First-principles data

DFT-PBE gives GaIn2Os (#136) a magnetization M of 0.0 μ_B/atom.
r2SCAN+rVV10 gives U3O8 (#189) a volume of 15 A^3/atom. Experimentally, U3O8 (C222) has a volume of 15.08 Å³/atom (diffraction).
hybrid DFT (HSE06) gives LaAsTe (#62) a computed smallest direct gap of 0.46 eV.
DFT-PBE predicts that Sr2MgB2O6 (#12) has a computed E_g of 4.6 eV. Experiment gives it an optical gap of 7.21 eV (single crystal, UV cut-off edge in transmission).
r2SCAN+rVV10 predicts that MnSe (#186) has a magnetization M of 0.0 μ_B/atom.
DFT (r2SCAN) gives CoTa2B5 (#63) a mass density of 11.21 g/cc, an E_hull (compound itself excluded from the hull) of 47 meV/atom, a cohesion energy of 7.04 eV atom⁻¹ and a density of states at the Fermi level of 0.24 per eV per atom.
DFT-PBE predicts that CuP2O6 (#98) has an E_hull (compound itself excluded from the hull) of -22 meV/atom.
hybrid DFT (HSE06) predicts that MgBe2F6 (C2) has a computed E_g of 9.4 eV.
an optimally tuned hybrid (PBE-based, with a spin-orbit correction) predicts that TaCuCs2S4 (#5) has a computed E_g^dir − E_g (optimally tuned hybrid) of 0.26 eV.
DFT (r2SCAN) gives CaC3 (#71) a formation energy from the elements of 0.0 eV atom⁻¹.
DFT (r2SCAN) predicts that Cu4RbAs2 (#166) (without spin polarization) has a shear elastic modulus of 21 GPa and an E of 56 GPa.
DFT-PBE gives TbAsO4 (#141) a bulk modulus of 124 GPa.